First-principles data

Calculations on GeMo$_{4}$Sn$_{3}$ [P$\bar{4}$3m] with PBEsol+SOC yield a net spin moment of 0.99 Bohr magnetons per atom.
Calculations on Ca2CuO2Cl [R-3m] with DFT-PBEsol yield a B$_{0}$ of 66 GPa.
With PET-OMAD-S (machine-learned potential), we obtain for Rh$_{10}$ScZr [C2/m] ([100] axis strained uniaxially by -1.5%) an E$_{strain}$ of 2.479 meV per atom and a σ (uniaxial, tension positive) of -3.709 GPa.
Calculations on OSbYZn [P4/nmm] with GW (G0W0 from HSE06) yield a calculated energy gap of 1.01 eV.
With DFT-r2SCAN, we obtain for bcc Li ([001] axis strained uniaxially by -1.2%) an atomic volume of 21.0 Å3/atom. In the lab, unstrained Li (Im-3m) shows a volume of 21.05 Å³/atom (20 K, diffraction).
With DFT-PBEsol, we obtain for Ba2LaNbO6 [R-3] (+1.6% biaxial strain in the (0001) plane) (remark: without LO-TO splitting) a highest-frequency Γ mode without LO–TO splitting of 734 1/cm.
With Stillinger-Weber (force field), we obtain for zincblende CdSe [F$\bar{4}$3m] ([111] axis strained uniaxially by -3%) an atomic volume of 27.2 Å3/atom. Experimentally, unstrained CdSe (P63mc) has a volume of 28.05 Å³/atom (diffraction).
With r²SCAN+SOC, we obtain for Pt3Al [Pm-3m] a near-Fermi-level density of states (DOS, window half-width ≈ 0.2 eV) of 0.616 states/eV per atom and a mean carrier speed at the Fermi energy of 3.626 10⁵ m/s.
With DD-r²SCANH, we obtain for BeCsP [P4/nmm] a calculated E$_{g}$ (direct) of 1.244 eV.
With MS-B86bl, we obtain for Ca$_{3}$GaZn$_{2}$ [P4/mmm] a calculated energy gap of 0.00 eV.
Calculations on CdSe$_{2}$Sn [P6$_{3}$mc] with r²SCAN+rVV10 yield an atomic volume of 30.5 Å3/atom.
With SevenNet-0 (machine-learned potential), we obtain for FeIr$_{7}$ [Fm$\bar{3}$m] (remark: not the ground state) a formation energy of 0.01 eV atom⁻¹.